Simulation summary

Al5IrNiCo2Ru in Amm2, No. 38
functional: SOGGA
density of states within about 0.2 eV of the Fermi level: 0.399 states/eV per atom
largest spin moment on one atom: 0.000 μB

MgPtNiIn in F-43m, at 6 GPa
functional: hybrid DFT (HSE06)
density of states within about 0.2 eV of the Fermi level: 0.353 states/eV per atom
mean Fermi velocity: 9.645 10⁵ m/s

W2SeTe3 in Pm, No. 6, (001) plane strained biaxially by +2.25%
functional: rev-vdW-DF2
density of states within about 0.2 eV of the Fermi level: 0.253 states/eV per atom
energy relative to the unstrained cell: 11.99 meV/atom
mean in-plane stress, positive in tension: 3.208 GPa

Sc5MnPd4 in P4/mmm
functional: MS0
density of states within about 0.2 eV of the Fermi level: 0.702 states/eV per atom
spin polarisation near the Fermi level: -15.76 %
largest spin moment on one atom: 3.783 μB

CaZnSi in P63/mmc, -1.5% biaxial strain in the (0001) plane
functional: DFT (PBEsol)
density of states within about 0.2 eV of the Fermi level: 0.279 states/eV per atom
energy relative to the unstrained cell: 4.767 meV/atom
mean in-plane stress, positive in tension: -2.377 GPa

δ-WC, +2.4% [1-100] uniaxial strain
functional: r2SCAN+SOC
density of states within about 0.2 eV of the Fermi level: 0.137 states/eV per atom
energy relative to the unstrained cell: 11.69 meV/atom
uniaxial stress, positive in tension: 14.80 GPa

AlMn2B2 MAB phase in Cmmm, No. 65, (100) plane strained biaxially by +2.4%
functional: DFT-LDA
density of states within about 0.2 eV of the Fermi level: 0.550 states/eV per atom
spin polarisation near the Fermi level: 42.16 %
largest spin moment on one atom: 0.535 μB
measured: unstrained AlMn2B2 (Cmmm): ordered moment = 0.71 μB (for Mn, 1.6 K, neutron powder diffraction)

Bi4Ta3 in I4/mmm, No. 139
functional: MS-B86bl
density of states within about 0.2 eV of the Fermi level: 0.884 states/eV per atom

PdCrP in P-62m, No. 189, 120° magnetic order
functional: DFT-LDA
density of states within about 0.2 eV of the Fermi level: 0.858 states/eV per atom
largest spin moment on one atom: 2.643 μB
energy relative to the parallel start: 135.2 meV per Cr atom

MnHf4 in I4/m, No. 87, in the Ta4Mn lattice
functional: DFT (r2SCAN)
density of states within about 0.2 eV of the Fermi level: 0.830 states/eV per atom
shear modulus (Hill average): 71.73 GPa
Young's modulus (Hill average): 192.7 GPa
elastic constant C11: 292.6 GPa
elastic constant C12: 172.4 GPa
elastic constant C13: 141.3 GPa

NiTe2 in Cmcm, No. 63
functional: DFT (r2SCAN)
density of states within about 0.2 eV of the Fermi level: 0.500 states/eV per atom

MoCrPt6 in P4/mmm
functional: DFT (PBEsol)
density of states within about 0.2 eV of the Fermi level: 0.909 states/eV per atom
spin polarisation near the Fermi level: 45.77 %
largest spin moment on one atom: 3.115 μB
magnetocrystalline anisotropy per volume (positive for an easy axis): 0.865 MJ/m³
orbital moment of the most magnetic element: 0.094 μB